First-principles data

CsScCdF₆ (space group P312) by PET-MAD-S 1.6 (machine-learned potential) -> enthalpy of formation -3.43 eV/atom
Ti₃In (space group I4/mmm) by GGA-PBEsol -> enthalpy of formation -0.17 eV/atom
Ba2CdSeO6 (space group Fm-3m) by GGA-PBEsol -> enthalpy of formation -1.84 eV/atom
NiAg5 (space group Cmmm) by GGA-PBEsol -> enthalpy of formation 0.12 eV/atom
Mg₂Sn₃S₅ (space group R-3m) by PET-OMat-S (machine-learned potential) -> enthalpy of formation -0.78 eV/atom
CoIr₃Pt₈ (space group C2/m) by AM05 (remark: doubtful: it includes the strain energy of another functional's geometry) -> enthalpy of formation 0.04 eV/atom
Pt₆MgAl (space group Fm-3m) by LAK -> enthalpy of formation -0.64 eV/atom
LaZrBi (space group P4/nmm) by N12 -> enthalpy of formation -0.64 eV/atom
BeS (space group P63/mmc) by r²SCAN+D3(BJ) -> enthalpy of formation -0.72 eV/atom; vs experiment: BeS (F-43m): formation enthalpy = -233 kJ/mol (298 K, thermochemical tables)
YZrCu₂Sn₂ (space group P-6m2) by HSE -> enthalpy of formation -0.56 eV/atom
RePd₂PtO₆ (space group Cmmm) by OFR2 -> enthalpy of formation -0.66 eV/atom
CoPtNi2N (space group P4/mmm) by MS0 (remark: not the ground state; doubtful: it includes the strain energy of another functional's geometry) -> enthalpy of formation 0.00 eV/atom